{"formula": "CuFeOF3", "sg": "P-1", "xc": "r²SCAN+rVV10", "volume [Å^3/atom]": 11.0}
{"formula": "Ba2TiSnO6", "sg": "Fm-3m", "xc": "r²SCANh", "volume [Å^3/atom]": 13.3}
{"formula": "Rb2NaNiCl6", "sg": "Fm-3m", "xc": "r²SCAN+rVV10", "volume [Å^3/atom]": 24.6}
{"formula": "Li7Fe6O13", "sg": "R-3", "xc": "r²SCAN+U", "volume [Å^3/atom]": 8.9}
{"formula": "MnFe3Si", "sg": "R3m", "xc": "r2SCAN", "volume [Å^3/atom]": 11.5}
{"formula": "Pr2S3F", "sg": "P2/m", "xc": "r2SCAN", "volume [Å^3/atom]": 21.6}
{"formula": "RaOs2O6", "sg": "R3", "xc": "r2SCAN", "volume [Å^3/atom]": 15.3}
{"formula": "CoMnF8", "sg": "Imm2", "xc": "r²SCAN+U", "volume [Å^3/atom]": 11.2}
{"formula": "Er3Cu4Sn4", "sg": "Immm", "xc": "PBE", "volume [Å^3/atom]": 20.6}
{"formula": "ordered NaBr0.5Cl0.5", "sg": "R-3m", "xc": "PBE", "volume [Å^3/atom]": 25.2}
{"formula": "Mn2FeGaC", "sg": "P4/mmm", "xc": "PBE", "volume [Å^3/atom]": 10.9}
{"formula": "Pt2ZnP", "sg": "Pmn2_1", "xc": "r2SCAN", "volume [Å^3/atom]": 15.2}
{"formula": "KPdCrF6", "sg": "R3", "xc": "r2SCAN", "volume [Å^3/atom]": 14.9}
{"formula": "TiVNiAl7", "sg": "I4/mmm", "xc": "r2SCAN", "volume [Å^3/atom]": 14.4}
{"formula": "Fe3Co4S", "sg": "Im-3m", "xc": "PBE", "volume [Å^3/atom]": 11.6}
{"formula": "SnNbF7", "sg": "P2_1/m", "xc": "r2SCAN", "volume [Å^3/atom]": 13.8}
{"formula": "lanthanum copper oxyselenide", "sg": "P4/nmm", "observed": "volume 18.19 Å³/atom (diffraction)", "xc": "PBE", "volume [Å^3/atom]": 18.4}
{"formula": "LuAgAu2O4", "sg": "P-1", "xc": "vdW-DF3-opt2", "volume [Å^3/atom]": 15.3}
{"formula": "Rb5Mn3F14", "sg": "I4/mmm", "xc": "r²SCAN+U", "volume [Å^3/atom]": 17.6}
{"formula": "RhPdCd2H", "sg": "P4/mmm", "xc": "r2SCAN", "volume [Å^3/atom]": 14.1}
{"formula": "LiNiMnO4", "sg": "P-1", "xc": "r²SCAN+U", "volume [Å^3/atom]": 9.8}
{"formula": "NdTcB2O8", "sg": "C2", "xc": "r²SCAN+rVV10", "volume [Å^3/atom]": 15.3}
{"formula": "Li3Mn2NiP3", "sg": "P4/nmm", "xc": "r2SCAN", "volume [Å^3/atom]": 15.2}
{"formula": "Tl2Zn2Pt3S6", "sg": "R-3m", "xc": "r²SCAN+rVV10", "volume [Å^3/atom]": 19.9}
{"formula": "ordered Ba0.5Sr0.5HgO2", "sg": "R-3m", "xc": "HSE06", "volume [Å^3/atom]": 22.1}
{"formula": "Cd2Mn5Fe2S10", "sg": "P-1", "xc": "r²SCAN+rVV10", "volume [Å^3/atom]": 17.9}
{"formula": "rock-salt NaF", "sg": "Fm-3m", "observed": "volume 12.49 Å³/atom (341 K, diffraction)", "xc": "PBE", "volume [Å^3/atom]": 13.0}
{"formula": "BaCu2Se2", "sg": "Pnma", "observed": "volume 21.75 Å³/atom (diffraction)", "xc": "r2SCAN", "volume [Å^3/atom]": 21.7}
{"formula": "V8O9", "sg": "P-1", "xc": "r²SCAN+U", "volume [Å^3/atom]": 10.2}
{"formula": "Y4CF6", "sg": "P4_2/nmc", "xc": "r2SCAN", "volume [Å^3/atom]": 15.2}
{"formula": "Th2CI2", "sg": "P-3m1", "xc": "r²SCAN+rVV10", "volume [Å^3/atom]": 29.3}
{"formula": "FeVO4", "sg": "Cmcm", "observed": "volume 11.86 Å³/atom (diffraction)", "xc": "PBE", "volume [Å^3/atom]": 12.3}